## PdPtF6 (R-3)
r²SCAN results
remark: without LO-TO splitting
highest phonon wavenumber at q = 0 (without LO–TO splitting): 536 cm⁻¹

## ZnO, biaxially strained by -2.4% in the (10-10) plane
LDA results
remark: without LO-TO splitting
highest phonon wavenumber at q = 0 (without LO–TO splitting): 560 cm⁻¹
experiment: ZnO (P63mc): highest zone-centre phonon = 552 cm⁻¹ (the silent B1 mode, at 10 K, by inelastic neutron scattering, on a single crystal)

## tetragonal V5Mo2 (I4/mmm), lattice fixed to that of Ta5Mo2
PBEsol results
remark: without LO-TO splitting
highest phonon wavenumber at q = 0 (without LO–TO splitting): 200 cm⁻¹

## trigonal Pd2Cd3 (P-3m1)
PBEsol results
remark: without LO-TO splitting
highest phonon wavenumber at q = 0 (without LO–TO splitting): 185 cm⁻¹

## ferroelectric LiNbO3 (R3c)
PBEsol results
remark: without LO-TO splitting
highest phonon wavenumber at q = 0 (without LO–TO splitting): 877 cm⁻¹
experiment: LiNbO3 (R-3): highest zone-centre phonon = 738 cm⁻¹ (powder, Raman scattering)

## CsK2I3 (P-3m1), on the lattice of RbK2I3
r²SCAN results
remark: without LO-TO splitting
highest phonon wavenumber at q = 0 (without LO–TO splitting): 132 cm⁻¹

## rhombohedral ScAuS2 (R3m)
MACE-MPA-0 (machine-learned potential) results
remark: without LO-TO splitting
highest phonon wavenumber at q = 0 (without LO–TO splitting): 357 cm⁻¹

## rhombohedral BaBi2ZrO6 (R-3), P = 1.5 GPa
PBEsol results
remark: without LO-TO splitting
highest phonon wavenumber at q = 0 (without LO–TO splitting): 637 cm⁻¹